PET-OMat-S (machine-learned potential) gives In2GaBN4 (space group Pm) a cell volume per atom of 12.4 Å³/atom.
revPBE+D3(BJ) predicts that eta2-CuAl has a density of electronic states g(E) within roughly 0.2 eV on either side of the Fermi level of 0.205 states/eV per atom.
GGA-PBE predicts that AuBr (space group I41/amd) (pressurized to 2 GPa) has a lattice constant a of 7.020 angstrom, a density ρ of 8.162 g cm⁻³, an avg. NN distance rNN of 2.452 angstrom, a minimum first-shell distance around Br of 2.452 angstrom, a largest Br–ligand distance in the first coordination shell of 2.452 angstrom and a volume strain εV of -13.67 %. As measured, AuBr (I41/amd) at ambient pressure has a = 6.94, c = 9.252 Å (diffraction). As measured, AuBr (phase not stated) at ambient pressure has a density of 7.9 g/cm³.
HSE06@PBE gives β-Si3N4 (space group P63/m) ([0001] axis strained uniaxially by -1.6%) a computed Eg^dir of 6.195 eV. Measurements on unstrained Si3N4 (c (cubic), Fd-3m) find a band gap of 4.8 eV.
r2SCAN meta-GGA gives VCuLi6F12 (space group R-3) a maximum site-projected spin moment of 1.050 μ_B.
SevenNet-0 (machine-learned potential) gives Sn8S2Se3Te3 (space group Pmm2) (+1% biaxial strain in the (010) plane) a cell volume per atom of 30.2 Å³/atom.
GGA-PBEsol predicts that Cd6S5Te (space group P3m1) ((0001) biaxial strain, ε = -2.25%) has a (0001) out-of-plane strain of 2.057 %.
PET-MAD-S 1.6 (machine-learned potential) gives AlNb6SiC4 (space group P-6m2) (remark: without LO-TO splitting) a maximum zone-center phonon frequency (no LO-TO splitting) of 580 cm^-1.